First-principles data

chromium(II) iodide [P2_1], uniaxial [100] strain of -3% by DFT (LDA) → max. atomic spin moment ms 3.593 μ_B [experiment: unstrained CrI2 (Cmc21): ordered moment 2.95 μB (for Cr, 8 K, time-of-flight neutron powder diffraction)]
hafnium zirconium nickel silicide (HfZrNi2Si4) [Pm], (001) plane strained biaxially by -3% by DFT-PBE → D(E) averaged from about 0.2 eV below to about 0.2 eV above EF 0.251 states/eV per atom
copper gallium aluminum oxide (Cu2GaAlO4) [C2/m] by PBE+U → cell volume per atom 10.9 Å^3/atom
delafossite AgN2Ta by WC → calculated electronic band gap 0.75 eV
HO3PSn, two-dimensional (2D) nanosheet, +1.5% in-plane uniaxial strain perpendicular to the shortest lattice vector by HSE06@PBE → IP 6.89 eV
GeO8Sn3 [P2] by HSE06@PBE → calculated minimum direct band gap 3.041 eV
10H-zinc sulfide, uniaxial [1-100] strain of -2% by DFT-PBEsol → unit-cell edge length a 3.737 Å, unit-cell parameter c 31.06 Å, ρ_calc 4.248 g/cc, average nearest-neighbor distance ⟨dNN⟩ 2.308 Å, shortest bond length from S to its first coordination sphere 2.307 Å, longest S bond length in the first coordination shell 2.320 Å [experiment: unstrained ZnS (wurtzite 10H, P63mc): a = 3.824, c = 31.2 Å; unstrained ZnS (β, hexagonal 6mm, P63mc): density 4.1 g/cm³ (single crystal)]
B1 indium nitride by DFT-PBEsol → elastic Debye temperature θD 498.5 K, D(E) averaged from about 0.2 eV below to about 0.2 eV above EF 0.009 states/eV per atom [experiment: InN (wurtzite, P63mc): Debye temperature 660 K (calorimetric, calorimetry)]
indium gallium phosphide (In2GaP3) [Cmc2_1] by DFT (LDA) → orientationally averaged effective hole mass (harmonic average) 0.136 m0
Co3GeNi5Si3 [Pm], +3.38% shear deformation between [001] and [100] by DFT-PBEsol → average nearest-neighbor distance ⟨dNN⟩ 2.305 Å, shortest bond length from Ge to its first coordination sphere 2.323 Å, longest Ge bond length in the first coordination shell 2.650 Å
magnesium zinc oxide (Mg3ZnO4) [Cm] by DFT-PBE (remark: doubtful: it includes the strain energy of another functional's geometry) → formation energy -2.32 eV per atom
CZTSe [I-42m], (100)-plane biaxial strain: +1.5%, cell clamped out of plane by HSEsol (remark: doubtful: it includes the strain energy of another functional's geometry) → E(ε) − E(0) 19.86 meV/atom
gallium aluminum antimonide (GaAl3Sb4) [Amm2] by PET-MAD-S 1.6 (machine-learned potential) → cell volume per atom 29.4 Å^3/atom
tungsten molybdenum sulfide (W3MoS8) [Imm2], (010) plane strained biaxially by -1.6% by PBE+D3(BJ) → cell volume per atom 16.9 Å^3/atom
zirconium manganese telluride (Zr6MnTe2) [P-62m] by DFT-PBE → unit-cell edge length a 7.820 Å, unit-cell parameter c 3.637 Å, ρ_calc 7.392 g/cc, average nearest-neighbor distance ⟨dNN⟩ 2.827 Å, shortest bond length from Zr to its first coordination sphere 2.616 Å, longest Zr bond length in the first coordination shell 3.637 Å
molybdenum hafnium phosphide (MoHfP2) [P-3m1] by optB88-vdW → cell volume per atom 16.3 Å^3/atom
INa3S [Pm-3m] by DFT-PBE → conduction-band effective mass 0.28 m0
3R-CaSi2 [R-3m], +2.4% biaxial strain in the (0001) plane by DFT-PBEsol → cell volume per atom 22.7 Å^3/atom [experiment: unstrained CaSi2 (P-3m1): volume 22.25 Å³/atom (diffraction)]
Pb4S3Se [Fmmm] by DFT-PBE → cell volume per atom 27.7 Å^3/atom
Al2AsP [R3m] by PBE+D3 → orientationally averaged effective hole mass (harmonic average) 0.278 m0, G_VRH 43.16 GPa, E_VRH 108.8 GPa, single-crystal elastic constant C11 141.3 GPa, single-crystal elastic constant C12 47.09 GPa
chromium trioxide [Ama2], uniaxial [100] strain of +1% by optB88-vdW (remark: doubtful) → conduction-band effective mass 7.18 m0
YBiCr2O6 [R3], on the lattice of BiSbCr2O6 by DFT-PBE → average nearest-neighbor distance ⟨dNN⟩ 2.093 Å, mean bond length between the Y site and its 6 nearest neighbours 2.270 Å
strontium lead niobium oxide (SrPbNb2O6) [P4/mmm], (001) plane strained biaxially by +1% by DFT-PBE → relative change in the (001) interplanar spacing -0.686 %
hafnium titanium sulfide (HfTiS4) [P-3m1], uniaxial ε_[0001] = +2.4%, ε⊥ = 0 by PBE+D3(BJ) → lowest ω_opt(Γ) (< 0 if imaginary) 13.81 cm⁻¹
InB2N3 [Amm2] by PET-OMAD-S (machine-learned potential) (remark: doubtful: it includes the strain energy of another functional's geometry) → formation energy -0.36 eV per atom
strontium cadmium oxide (SrCd3O4) [R-3m] by SevenNet-l3i5+D3(BJ) (machine-learned potential) → cell volume per atom 14.1 Å^3/atom
LaPbAlNbO6 [P4/nmm] by DFT-PBE → D(E) averaged from about 0.4 eV below to about 0.4 eV above EF 0.268 states/eV per atom, total energy with respect to the F-43m-ordered phase -22.13 meV/atom
lead germanide (PbGe7) [P3m1], at 1 GPa by DFT-PBEsol → cell volume per atom 24.4 Å^3/atom
orthorhombic lanthanum dititanate [Cmc2_1] by HSEsol → calculated electronic band gap 4.35 eV [experiment: La2Ti2O7 (P21): optical gap 4.0 eV]
cadmium magnesium sulfide (CdMgS2) [P3m1] by PBE0@PBE → calculated electronic band gap 3.56 eV
lead bismuth zirconium oxide (PbBi2ZrO6) [R3], 20% unlike-species pairs, R3 ordering by SevenNet-0+D3(BJ) (machine-learned potential) → energy difference ΔE with respect to the R3 arrangement having 100% dissimilar-atom pairs 12.01 meV/atom
yttrium bismuth aluminum oxide (YBiAl2O6) [I-42m] by DFT (r2SCAN) → formation energy -2.91 eV per atom